Computed values

compound  space group  case  functional  remark  V/N [A^3/atom]  experiment
NiRh4Al5  P4/m  -  DFT-PBEsol  -  12.9  -
Mo₃Cr₃Si₂  R32, no. 155  uniaxial strain ε = +3% along [0001]  DFT-PBEsol  -  13.0  -
Si3Ge  P-4m2  -  GFN1-xTB (tight binding)  -  22.6  -
MgZn₆O₇  R3m, no. 160  (0001) in-plane biaxial strain of +3%  rigid-ion Morse (force field)  -  12.1  -
VTaO₄  P-4m2, no. 115  pressure: 4.5 GPa  DFT-PBEsol  -  9.6  -
Ga3AlO6  R3  +0.75% uniaxial strain along [0001]  GFN1-xTB (tight binding)  -  10.4  -
hexagonal Ge2Bi2Te5  P-3m1  -  r2SCAN+rVV10  -  31.2  -
PtSiCSn  R3m, no. 160  -  rev-vdW-DF2  -  16.4  -
CuAlSiO₄  I2₁2₁2₁, no. 24  pressure: 3 GPa  PET-OMat-S (machine-learned potential)  -  10.9  -
CuPt-type Ga₂AsSb  -  (0001) in-plane biaxial strain of -0.75%  DFT-PBEsol  -  25.3  -
gamma-AlH₃  -  (010) in-plane biaxial strain of -3%  PET-OMat-S+D3(BJ) (machine-learned potential)  -  8.9  unstrained AlH3 (Pnnm): volume = 9.52 Å³/atom (293 K, diffraction)
Ti₂AlC MAX phase  P6₃/mmc, no. 194  pressure: 3 GPa  DFT-PBE  -  13.7  -
cubic BaTiO3  Pm-3m  -  SevenNet-l3i5 (machine-learned potential)  -  13.1  volume = 12.86 Å³/atom (diffraction)
AuAlTeSe  Pmm2, no. 25  pressure: 6 GPa  vdW-DF-C09  -  21.7  -
RbAsF₆  R-3, no. 148  -  CHGNet 0.3.0 (machine-learned potential)  doubtful  16.7  -
W₄S₇Se  Pm, no. 6  -  GFN1-xTB (tight binding)  -  17.3  -